Crystal & Symmetry & Case & Method & Remark & Result & measured \\
\hline
Tl2VCS & P-6m2 & (11-20) surface, 3.5 Å film & HSEsol & - & largest atomic spin magnetic moment 1.053 Bohr magnetons & - \\
ZnPb & Pm-3m & - & r2SCAN & - & DOS within ~0.2 eV of E$_{F}$ 0.458 states/eV per atom; mean Fermi speed 12.68 10⁵ m/s & - \\
(001) rock-salt YN surface & - & 4.9 Å thick & LDA & doubtful: it includes the strain energy of another functional's geometry & surface energy σ 1.2 J m-2 & - \\
(100) IrPdGe surface & No. 129 & 9.6 Å thick & RPBE & - & workfunction 4.6 eV & - \\
HfSiC2 & R3m & (11-20) surface, 9.8 Å film & HSE06@PBE & - & computed E$_{gap}$ 1.5 eV & - \\
GaAl$_{5}$As$_{6}$ & No. 25 & antimony-on-arsenic substitution (site 2 of 4), 1 out of 12 & PET-OMAD-S (machine-learned potential) & - & substitution energy 0.7 eV & - \\
CrP & - & (100)-cut slab, about 8 Å thick, with antimony in place of the outermost phosphorus & PBE & - & workfunction 4.4 eV & - \\
Hf$_{4}$C$_{3}$N & No. 221 & niobium-on-hafnium substitution (next to 6 C), 1 out of 16 & PBEsol & doubtful: it includes the strain energy of another functional's geometry & substitution energy 0.7 eV & - \\
WMo$_{3}$Se$_{8}$ & No. 25 & neutral selenium on the molybdenum site (site 2 of 3), 24-atom supercell, referenced to the pure elements & PBE+D3(BJ) & - & energy of formation 5.1 eV & - \\
Ba$_{4}$Si$_{5}$Ge$_{3}$ & No. 5 & - & LDA & - & DOS within ~0.4 eV of E$_{F}$ 0.342 states/eV per atom & - \\
In4AlGaP3As3 & Cm & - & PET-OMat-S+D3(BJ) (machine-learned potential) & - & compression modulus 63 GPa & - \\
Mg$_{5}$ZnO$_{6}$ & No. 65 & - & SevenNet-0 (machine-learned potential) & - & heat of formation -2.5 eV per atom & - \\
HfZrC$_{2}$ & No. 166 & oxygen-on-carbon substitution, 1 out of 14 & MACE-MPA-0 (machine-learned potential) & - & substitution energy -4.1 eV & - \\
MgZn$_{3}$O$_{4}$ & No. 6 & nitrogen-on-oxygen substitution (site 4 of 4), 25% N-doped & r2SCAN & doubtful: the moment doesn't fit the electron count, so bands are partly filled on this k-mesh & total spin moment per cell 0.714 Bohr magnetons; largest atomic spin magnetic moment 0.333 Bohr magnetons & - \\
rhombohedral Sb$_{2}$Se$_{3}$ & - & neutral selenium on the antimony site, calculated in a cell of 35 atoms & PBE+D3(BJ) & - & mean radial displacement of the defect's first coordination shell (positive outward) -0.083 Å; displacement d$_{max}$ of the most displaced host atom 0.085 Å & - \\
(100) ThCr2Si2-type BaPd$_{2}$As$_{2}$ surface & No. 139 & 8.9 Å thick & PBE & doubtful: it includes the strain energy of another functional's geometry & surface energy σ 0.7 J m-2 & - \\
(110) beta-LiAl surface & - & 8.9 Å thick & PBEsol & - & surface energy σ 0.8 J m-2 & - \\
(11$\bar{2}$0) LiAgH$_{3}$ surface & No. 161 & 10.0 Å thick & PBE & - & surface energy σ 0.2 J m-2 & - \\
ZrHfS$_{2}$Se$_{2}$ & No. 164 & neutral sulfur on the selenium site, 24-atom supercell, referenced to the pure elements & r2SCAN & doubtful: it includes the strain energy of another functional's geometry & energy of formation -0.5 eV & - \\
Zr$_{4}$Co$_{2}$FeNiIn$_{2}$ & No. 38 & - & PBEsol & - & density ρ 8.318 g/cm^3; mean nearest-neighbour distance 2.615 Å; a 3.264 Å; b lattice parameter 10.03 Å; unit-cell parameter c 10.09 Å; average nearest-neighbor distance around Ni (CN = 9) 2.702 Å & - \\
(100) InGaAlAs$_{3}$ surface & No. 44 & 10.3 Å thick & HSE06@PBE & - & ionization energy 5.3 eV & - \\
InGa$_{4}$AlP$_{6}$ & No. 1 & neutral gallium on the phosphorus site (site 2 of 6), 24-atom supercell, referenced to the pure elements & PBE & doubtful: it includes the strain energy of another functional's geometry & energy of formation 2.7 eV & - \\
VCrO2Cl2 & Pmm2 & sheet, 2 layers & LDA+U & - & cleavage energy E$_{cl}$ 0.2 J m-2 & - \\
WCrB$_{8}$ & No. 12 & neutral boron vacancy defect (site 1 of 4), 30-atom supercell, referenced to the pure elements & PET-MAD-S 1.6 (machine-learned potential) & - & energy of formation 2.2 eV & - \\
NiSi2 & Fm-3m & - & PBE & - & DOS within ~0.2 eV of E$_{F}$ 0.304 states/eV per atom; mean Fermi speed 6.839 10⁵ m/s & - \\
(110) ZrSi$_{2}$ surface & No. 70 & 11.0 Å thick & PBE & - & mean nearest-neighbour distance 2.567 Å; distance between the top and bottom atomic planes of the slab 10.02 Å; shortest interatomic distance d$_{min}$ 2.411 Å & - \\
WMoSSe$_{3}$ & No. 156 & neutral tungsten on the selenium site (site 2 of 3), calculated in a cell of 24 atoms & HSE06 & - & computed highest occupied to lowest unoccupied eigenvalue gap 0.322 eV; total spin moment per cell 2 Bohr magnetons; largest atomic spin magnetic moment 1.455 Bohr magnetons & - \\
orthorhombic GeSe & - & two-dimensional crystal, N = 2 layers & PBE0@PBE & - & ionization energy 5.1 eV & GeSe (orthorhombic (GeS-type, Pnma)): ionisation energy = 5.47 eV (photoemission) \\
Ba$_{2}$Ag$_{2}$CS & No. 187 & - & PBEsol & - & DOS within ~0.4 eV of E$_{F}$ 0.207 states/eV per atom & - \\
NiCuAl2 & P4/mmm & neutral Cu vacancy, 32-atom cell, from the pure elements & PW91 & doubtful: it includes the strain energy of another functional's geometry & energy of formation 0.5 eV & - \\
Mg2Zn2SiGeS8 & C2/m & Sb substituting for Ge, 1 in 4 & r2SCAN & - & a 12.60 Å; b lattice parameter 7.259 Å; unit-cell parameter c 7.262 Å; doped-site bond distance d$_{avg}$, averaged over the 6 nearest neighbours 2.607 Å; volume change per atom 1.137 % & - \\
BiSbSeTe2 & Cm & neutral Sb vacancy (site 1 of 2), 30-atom cell, from the pure elements & PET-OMat-S+D3(BJ) (machine-learned potential) & - & energy of formation 1.7 eV & - \\